{"formula": "In4NAs3", "sg": "P3m1", "case": "on the lattice of In4NP3", "xc": "DFT-HSE06", "calculated electronic band gap [eV]": 0.0}
{"formula": "Mg4Sn3GeP8", "sg": "P1", "xc": "DFT-r2SCAN", "E_form [eV atom⁻¹]": -0.4}
{"formula": "tetragonal Nb5Ge3", "case": "+1% biaxial strain in the (100) plane", "xc": "DFT-PBEsol", "calculated electronic band gap [eV]": 0.0, "lab value": "unstrained Nb5Ge3 (I4/mcm): band gap 0 eV (a metal, no gap)"}
{"formula": "IrPtAg2Al4", "sg": "P4mm", "case": "+1.5% uniaxial strain along [100]", "xc": "MS-PBEl", "mean density of states in a window of roughly ±0.2 eV centred on E_F [states/eV per atom]": 0.306, "E_strained − E_unstrained [meV/atom]": 0.554, "applied uniaxial stress (σ > 0 for tension) [GPa]": 0.379}
{"formula": "RuAuCu4", "sg": "Pmmm", "xc": "PET-OMat-S (machine-learned potential)", "Hill-averaged shear modulus G_H [GPa]": 39.14, "Young's modulus (Voigt–Reuss–Hill average) [GPa]": 108.3, "ν (Hill average)": 0.383, "longitudinal sound velocity v_l (polycrystalline) [km/s]": 4.244, "shear sound speed (polycrystalline) [km/s]": 1.847, "Debye characteristic temperature from elastic data [K]": 262.0}
{"formula": "Rb2Li4Ac2BiSb3", "sg": "Cm", "xc": "SOGGA", "volume [A^3/atom]": 31}
{"formula": "C7Cl9N", "sg": "Fdd2", "xc": "r²SCAN+D4", "remark": "doubtful", "hole conductivity effective mass (directional harmonic mean) [m_0]": 2.725}
{"formula": "SrCd3Ga2", "sg": "P6/mmm", "xc": "DFT-r2SCAN", "crystal density [g cm⁻³]": 6.588, "mean distance to the closest neighbouring atom [Å]": 2.951, "lattice constant a [Å]": 6.053, "unit-cell parameter c [Å]": 4.483, "mean Cd-site bond distance (CN = 8) [Å]": 2.934}
{"formula": "Ga2BP2As", "sg": "I-4m2", "xc": "DFT-PBEsol", "calculated smallest direct gap [eV]": 0.376}
{"formula": "HfNbO4", "sg": "P-421m", "xc": "DFT-r2SCAN", "mean density of states in a window of roughly ±0.4 eV centred on E_F [states/eV per atom]": 0.559}
{"formula": "CCl3F3Si", "sg": "C2/m", "case": "at 6 GPa", "xc": "r²SCAN+rVV10", "volume [A^3/atom]": 16, "lab value": "CCl3F3Si (C2/m) at ambient pressure: volume 21.24 Å³/atom (diffraction)"}
{"formula": "zirconium disulfide (ZrS2)", "sg": "P6_3mc", "xc": "rVV10", "volume [A^3/atom]": 23}
{"formula": "AuNCO", "sg": "Cmcm", "xc": "r²SCAN+rVV10", "remark": "doubtful", "hole conductivity effective mass (directional harmonic mean) [m_0]": 0.475}
{"formula": "CS14", "sg": "R-3m", "case": "at 4 GPa", "xc": "RS-DDH", "calculated smallest direct gap [eV]": 3.588}
{"formula": "stannite-type CuMn2InSe4", "sg": "I-42m", "case": "-1% uniaxial strain along [110]", "xc": "r²SCAN+rVV10", "electron effective mass m* [m_0]": 0.23}
{"formula": "Ca2NiN2", "sg": "I4/mmm", "case": "+1.2% shear strain between [001] and [110]", "xc": "mBJ", "net magnetization [μB/atom]": 0.0}
{"formula": "NpCo2", "sg": "Fd-3m", "case": "+2.25% biaxial strain in the (001) plane", "xc": "PBEsol+SOC", "remark": "doubtful", "calculated electronic band gap [eV]": 0.0}
{"formula": "PoSe2", "sg": "C2/m", "xc": "r²SCAN+D3(BJ)", "mean Po-site bond distance (CN = 2) [Å]": 2.907}
{"formula": "SnPt2SSe5", "sg": "P3m1", "xc": "r²SCAN+D3(BJ)", "volume [A^3/atom]": 22}
{"formula": "Ga5P2AsSb2", "sg": "I-4m2", "case": "-2% biaxial strain in the (001) plane", "xc": "DFT-r2SCAN", "volume [A^3/atom]": 23}
{"formula": "MgHg2STe2", "sg": "P3m1", "xc": "SG4", "volume [A^3/atom]": 30}
{"formula": "CaZnSe2", "sg": "I-42d", "xc": "MACE-MPA-0 (machine-learned potential)", "remark": "doubtful: it relaxed to a cell whose proportions differ from the given one's by over 8%; without LO-TO splitting", "highest-frequency Γ mode without LO–TO splitting [1/cm]": 214}
{"formula": "PbHgSe2", "sg": "P3m1", "xc": "DFT-r2SCAN", "volume [A^3/atom]": 30}
{"formula": "SbPbF7", "sg": "P-1", "case": "at 2 GPa", "xc": "DFT-HSE06", "electron effective mass m* [m_0]": 1.02}